Computed values

GGA-PBEsol gives gamma-MoNa2O4 a mass per unit volume of 3.24 g cm⁻³. When MoNa2O4 (cubic, H1_1 type, Fd-3m) is measured, the density is 3.6 g/cm³.

RPBE gives the (010) surface of YPdAl2 (Cmcm) an adsorption energy of intact N2 (RPBE) of -0.91 eV.

Our DFT code (LDA) gives the Zr3Si5–Si junction (Al fraction 1/3 in atomic layer 2, doping density N = 3 × 10²⁰ cm⁻³) a separation work of 2.80 J m⁻², a depth of E_F in the slab's own bands of 0.00 eV, a log10 of ρ_c for the n-type contact of -9.32 Ω cm² and a log10 of the p-type specific contact resistance of -8.74 Ω cm².

HSE predicts that HgMgGeS4 (No. 82) has a theoretical direct gap E_g^dir of 2.67 eV.

r²SCAN+rVV10 gives CdRbCl3 (No. 62) a ΔH_f of -1.83 eV/atom. In the lab, it shows a formation enthalpy of -856.3 kJ/mol (by solution calorimetry).

r²SCAN+rVV10 predicts that PbCs4Cl6 (No. 167) has a ΔH_f of -2.11 eV/atom.

VASP (PBEsol with hybrid band edges) gives lithium-doped ZnO with a dopant concentration of 10^16.3 cm⁻³, grown at 600 °C and anion share 1 an electronic chemical potential μ_e at T = 300 K of 0.565 eV, an acceptor level measured from the valence-band edge of 0.400 eV, a log10 of the solubility limit in cm⁻³ of 19.23 and a supersaturation of the dopant of -0.393 eV.

RPBE harmonic vibrations gives platinum on nickel on ruthenium (0001) at a temperature of 200 °C a M-CO stretch of top-site CO of 433 cm^-1 and a C–O stretch frequency of on-top CO of 2062 cm^-1.